Formula & Space group & Case & Method & Remark & Result & experiment \\
\hline
GaSiTe & #166 & - & r2SCAN+rVV10 & - & mass density 4.69 g/cm³; decomposition energy (negative if stable) 25 meV per atom; cohesive energy (E$_{coh}$) 3.70 eV atom⁻¹ & - \\
Ta-W-Sn compound Ta$_{6}$W$_{5}$Sn$_{2}$ & #123 & - & r2SCAN & - & Wulff-shape surface energy Σγ_hkl A$_{hkl}$/ΣA_hkl 1.64 J/m^2; dominant facet family's share of the equilibrium crystal shape (ECS) area 55 %; flatness of the Wulff construction 2.63; elongation of the Wulff polyhedron 1; particle sphericity from the Wulff construction 0.78; formation energy of a 5 nm nanoparticle 0.231 eV atom⁻¹ & - \\
lead zirconium oxide (PbZrO$_{3}$) & #62 & - & DD-RSH-CAM with spin-orbit coupling & - & theoretical E$_{g}$^dir − E$_{g}$ (DD-RSH-CAM) 0.03 eV & - \\
lanthanum rhodium telluride (La$_{5}$RhTe$_{4}$) & #111 & - & r2SCAN+rVV10 & - & volume per atom 32.6 Å³/atom & - \\
Pb2(PO4)Cl & P21/c & - & r2SCAN & - & shear modulus 16 GPa; Young's modulus E 40 GPa & - \\
Na-Pt-Ga compound NaPtGa$_{2}$ & #166 & (0001)-oriented surface & r2SCAN+rVV10 & - & vacuum work function 1.88 eV & - \\
beryllium rhodium oxide (BeRh$_{2}$O$_{4}$) & #62 & - & r2SCANh & - & formation energy per atom -1.57 eV atom⁻¹ & - \\
Rh$_{3}$Sn$_{4}$Sb$_{3}$O$_{20}$ & #35 & - & LDA & - & mass density 7.23 g/cm³ & - \\
copper tungsten oxide (Cu$_{2}$W$_{2}$O$_{7}$) & #2 & - & r2SCAN & - & mass density 6.79 g/cm³; decomposition energy (negative if stable) 91 meV per atom; cohesive energy (E$_{coh}$) 5.70 eV atom⁻¹ & - \\
MnFe$_{3}$SiSe$_{2}$Cl$_{2}$ & #156 & - & r2SCAN & - & shear modulus 12 GPa; Young's modulus E 32 GPa & - \\
iron cobalt silicide (FeCoSi$_{2}$) & #4 & (10$\bar{2}$)-oriented surface & r2SCAN & - & surface energy γ 2.19 J/m^2 & - \\
sodium aluminum silicide (NaAlSi) & #129 & - & r2SCAN+rVV10 & - & mass density 2.11 g/cm³; decomposition energy (negative if stable) -101 meV per atom; cohesive energy (E$_{coh}$) 3.37 eV atom⁻¹; D(E$_{F}$) 0.12 per eV per atom & - \\
strontium scandium hafnium sulfide (SrSc$_{2}$Hf$_{4}$S$_{12}$) & #162 & - & r2SCAN+rVV10 & - & volume per atom 23.8 Å³/atom & - \\
Ba$_{2}$P$_{2}$S$_{6}$ & #14 & - & HSE06 & - & theoretical minimum direct band gap 4.26 eV & band gap 4.3 eV (powder, 295 K, UV-vis diffuse reflectance) \\
cesium gold iodide (Cs$_{4}$AuI$_{3}$) & #123 & - & r2SCAN+rVV10, without spin-orbit coupling, averaged at 300 K, over all directions & - & avg. m$_{h}$* 1.66 mₑ & - \\
Ca-Y-Al compound CaYAl & #194 & N$_{i}$ center & r2SCAN & - & binding energy of a single interstitial N atom 2.64 eV; volume change on inserting one N atom 12.7 Å³; change in total magnetization of the cell upon insertion of one N atom 0.00 Bohr magnetons & - \\
strontium palladium arsenide (SrPd$_{2}$As$_{2}$) & #129 & (111)-oriented surface & r2SCAN & - & vacuum work function 3.89 eV & - \\
gadolinium nickel hafnium oxide (Gd$_{4}$NiHf$_{2}$O$_{12}$) & #2 & (02$\bar{1}$)-oriented surface & r2SCAN & - & adsorption energy of undissociated CH$_{4}$ with the run's XC functional -0.19 eV & - \\
cesium barium zinc phosphide (Cs$_{2}$Ba$_{2}$Zn$_{3}$P$_{4}$) & #164 & - & r2SCAN & - & mass density 4.45 g/cm³; decomposition energy (negative if stable) 102 meV per atom; cohesive energy (E$_{coh}$) 2.83 eV atom⁻¹ & - \\
Na-La-Th compound Na$_{2}$La$_{2}$Th$_{5}$ & #164 & - & r2SCAN+rVV10 & the magnetic order is undecided & magnetic moment per atom 0.03 Bohr magnetons per atom & - \\
strontium yttrium telluride (SrY$_{2}$Te$_{4}$) & #122 & neutral Va$_{Y}$ center, under yttrium-rich conditions & r2SCAN+rVV10 & - & formation energy E$_{f}$ 5.79 eV & - \\
AcSi3 & R-3m & (01-15) surface & r2SCAN & - & surface energy γ 0.45 J/m^2 & - \\
calcium magnesium chloride (Ca$_{2}$MgCl$_{6}$) & #12 & - & r2SCAN+rVV10 & - & mass density 2.30 g/cm³; cohesive energy (E$_{coh}$) 4.14 eV atom⁻¹ & - \\
barium copper aluminum silicide (Ba$_{2}$Cu$_{4}$AlSi) & #164 & - & r2SCAN & - & mass density 5.49 g/cm³; decomposition energy (negative if stable) 14 meV per atom; cohesive energy (E$_{coh}$) 3.74 eV atom⁻¹; D(E$_{F}$) 0.36 per eV per atom & - \\
TaMoSe & P4/nmm & - & rev-vdW-DF2 & - & mass density 10.74 g/cm³; decomposition energy (negative if stable) 153 meV per atom; D(E$_{F}$) 0.59 per eV per atom & - \\
Hf-Ti-Cu compound HfTiCu & #194 & - & r2SCAN & - & mass density 9.42 g/cm³; decomposition energy (negative if stable) 172 meV per atom; cohesive energy (E$_{coh}$) 4.94 eV atom⁻¹; D(E$_{F}$) 0.80 per eV per atom & - \\
In$_{2}$Zr$_{6}$C$_{3}$S$_{6}$(0001) slab & #148 & slab: large & RPBE & - & ΔE_H (RPBE) 0.91 eV & - \\
titanium vanadium oxide (TiVO$_{4}$) & #82 & - & r2SCAN+U & the magnetic order is undecided & magnetic moment per atom 0.17 Bohr magnetons per atom & - \\
Ag$_{3}$V(SO$_{4}$)$_{3}$(110) slab & #2 & - & r2SCAN & - & surface energy γ 0.56 J/m^2 & - \\
ReSeS & P-1 & interstitial H & r2SCAN+rVV10, against HSE06's band edges & - & donor level below the CBM 0.50 eV; acceptor transition level relative to the valence band maximum 1.19 eV; depth of the deepest CTL from the closest band edge 0.50 eV; H⁺ interstitial formation energy at the valence band edge 1.12 eV & - \\
magnesium zinc ruthenium oxide (Mg$_{31}$Zn$_{8}$RuO$_{40}$) & #65 & - & HSE06 & - & theoretical band gap in the presence of spin-orbit coupling 2.59 eV & - \\
cobalt gallium antimonide (CoGa$_{7}$Sb$_{8}$) & #216 & - & r2SCAN+rVV10 & - & formation energy per atom -0.11 eV atom⁻¹ & - \\